Simulation summary

Within PBEsol+D3, a sheet of InGaSe2 is found to have a calculated lowest direct bandgap of 1.782 eV.
Within GGA-PBE, ZrTiO4 [P21/m] (at 15 GPa) is found to have a calculated band gap of 3.00 eV. Experiment gives ZrTiO4 (alloy, Pbcn) at ambient pressure a band gap of 3.65 eV (diffuse reflectance at room temperature).
Al3NPAs [P3m1] was studied in r²SCAN, where its formation energy per atom equals -0.64 eV per atom.
Within SevenNet-l3i5 (machine-learned potential), HfTiNiSi2 [I-4m2] is found to have a C44 of 47.52 GPa and a VRH Poisson's ratio of 0.398.
Within PET-OMAD-S (machine-learned potential), Ti2CN [R-3m, rhombohedral] (+2% biaxial strain in the (0001) plane) is found to have a total energy per atom referenced to zero strain of 11.99 meV per atom and an average in-plane stress (tensile positive) of 9.643 GPa.
the tantalum iridium silicide TaIrSi2 [Pmn21, orthorhombic] (-3% biaxial strain in the (001) plane) was studied in GGA-PBE, where its volume per atom equals 14.1 A^3/atom.
Within GGA-PBE, rock-salt PbSe (-1% biaxial strain in the (111) plane) is found to have a softest optical mode frequency at q = 0 (negative if unstable) of 30.04 1/cm.
ZrCl4 [P2/c] (at 8 GPa) was studied in r2SCAN+D3(BJ), where its electron effective mass equals 1.11 m0.
AlB2-type WB2 was studied in GGA-PBEsol, where its C13 equals 272.6 GPa, its C33 equals 419.8 GPa, its C44 equals 154.3 GPa, its VRH Poisson's ratio equals 0.292, its aggregate compressional wave velocity V_P equals 6.544 km/s and its polycrystalline shear wave velocity equals 3.545 km/s.
the lithium tantalum niobium oxide Li2TaNbO6 [R3, rhombohedral] (-2% uniaxial strain along [0001]) was studied in PET-OMat-S (machine-learned potential), where its volume per atom equals 10.8 A^3/atom.
TaV2CN2 [P3m1, trigonal] was studied in MACE-MPA-0 (machine-learned potential), where its volume per atom equals 9.7 A^3/atom.
Within rev-vdW-DF2, WMoSTe3 [P3m1, trigonal] (+1.2% biaxial strain in the (0001) plane) is found to have a strain perpendicular to the (0001) plane of -0.569 %.
Within PET-OMAD-S+D3(BJ) (machine-learned potential), vacancy-ordered double perovskite Cs2SnI6 (+2% uniaxial strain along [001], other dimensions held) is found to have a total energy per atom referenced to zero strain of 1.246 meV per atom and a tension-positive uniaxial stress of 0.501 GPa.
Within GGA-PBEsol, Ga2ScAlO6 [R3] (R3 order with 100% unlike pairs) is found to have a lattice constant a of 5.023 Å, a c lattice constant of 13.59 Å, a mass density of 5.156 g cm⁻³ and a ⟨d_NN⟩ of 1.926 Å.
Ga5AlN2P4 [Cm] (-2% uniaxial strain along [010]) was studied in HSE06@PBE, where its calculated band gap equals 0.97 eV.
Within GGA-PBEsol, the W-Pb compound WPb2 [P6222, hexagonal] is found to have an electronic DOS in a window of about ±0.2 eV centered on the Fermi energy of 0.711 states/eV per atom.
TaPO5 [C2/c, monoclinic] was studied in r²SCAN, where its mass density equals 5.464 g cm⁻³, its ⟨d_NN⟩ equals 1.641 Å, its lattice constant a equals 7.450 Å, its b equals 7.378 Å, its c lattice constant equals 7.422 Å and its lattice angle β of the conventional cell equals 119.6 degrees.
Within GGA-PBE, the scandium cobalt carbide ScCo3C [Pm-3m, cubic] is found to have a mass density of 7.035 g cm⁻³, a ⟨d_NN⟩ of 2.061 Å, a lattice constant a of 3.807 Å and an average distance from the Sc site to its 12 nearest neighbors of 2.692 Å.
the lead cadmium sulfide PbCdS2 [R-3m, rhombohedral] was studied in TPSS, where its volume per atom equals 23.5 A^3/atom.
Se [Pm-3m, cubic] (+3.6% biaxial strain in the (001) plane) was studied in GGA-PBE, where its electronic DOS in a window of about ±0.2 eV centered on the Fermi energy equals 0.567 states/eV per atom and its average in-plane stress (tensile positive) equals 3.880 GPa.
Within rev-vdW-DF2, MoPI [P-6m2] is found to have a volume per atom of 24.3 A^3/atom.
Ba3Zr2O7 [I4/mmm] was studied in GGA-PBEsol, where its calculated band gap equals 3.14 eV.
Within GGA-PBEsol, beta-Sn3N4 is found to have a G_Hill of 31.34 GPa, a Young's modulus E in the Hill approximation of 86.18 GPa, a C11 of 142.9 GPa, a C12 of 108.8 GPa, a C13 of 71.50 GPa and a C33 of 257.1 GPa. In experiments on Sn3N4 (γ, spinel, Fd-3m), the shear modulus is 64 GPa (nanoindentation).
Within rev-vdW-DF2, SnWS2Se2 [P2/m, monoclinic] (at 4 GPa) is found to have a lattice constant a of 5.396 Å, a b of 3.420 Å, a c lattice constant of 6.728 Å, a mass density of 7.034 g cm⁻³, a ⟨d_NN⟩ of 2.489 Å and a smallest first-neighbour distance of sulfur of 2.428 Å.